Calculated properties

At the GFN1-xTB (tight binding) level, ordered PbSe$_{0.8}$Te$_{0.2}$ [P6$_3$/mmc] shows a volume of 33.6 Å³/atom.
At the r2SCAN+SOC level, BaRh$_3$Sn$_2$ [P6/mmm] ((11$\bar{2}$0) in-plane biaxial strain of -3%) shows a volume of 20.4 Å³/atom.
At the DFT-r2SCAN level, In$_2$Ga$_2$Te$_3$S [Cm] (remark: doubtful: the cells may differ in a second way, such as a distortion that only some of them made, so their differences needn't come from the stated change) shows a volume of 29.4 Å³/atom.
At the HSE12s level, Ta$_3$NbW$_2$Pt$_2$ [Pmm2] shows a volume of 16.7 Å³/atom.
According to DFT-r2SCAN, ordered Sr0.5Ca0.5Y2O4 [No. 216] (-1.6% isotropic strain within the (001) plane) has a volume of 16.1 Å³/atom.
At the SevenNet-l3i5 (machine-learned potential) level, Al4CN2Se [I-42m] shows a volume of 13.2 Å³/atom.
At the rMS-RPBEl level, ScPtNiCu [Pmmm] shows a volume of 14.0 Å³/atom.
At the DFT-r2SCAN level, Ru$_9$Pt [P$\bar{6}$m2] (under 2.5 GPa) shows a volume of 13.6 Å³/atom.
At the DFT-PBEsol level, MgB$_4$ [Pnma] shows a volume of 8.8 Å³/atom. When it is measured, the volume is 9.04 Å³/atom (diffraction).
At the DFT-PBEsol level, Ti$_4$FeAu$_3$ [P4/mmm] shows a volume of 15.4 Å³/atom.
At the DFT-HSE06 level, MnFe4Al3 [P4/mmm] (-1% uniaxial strain along [001]) shows a volume of 14.3 Å³/atom.
According to DFT-PBEsol, TiW$_3$Co$_8$ [P3m1] has a volume of 11.6 Å³/atom.
According to LAK, AlO [Imm2] has a volume of 14.7 Å³/atom.
According to DFT-r2SCAN, Sc4Pd4SnPb [P4/mbm] has a volume of 19.3 Å³/atom.
At the CHGNet 0.3.0 (machine-learned potential) level, CuAl$_2$O$_4$ spinel (-1% strain applied along the [001] axis) shows a volume of 9.7 Å³/atom. Experimentally, unstrained CuAl2O4 (Fd-3m) has a volume of 9.40 Å³/atom (diffraction).
At the r2SCAN+D4 level, C$_{34}$H$_{24}$Te$_2$ [C2/c] shows a volume of 10.3 Å³/atom.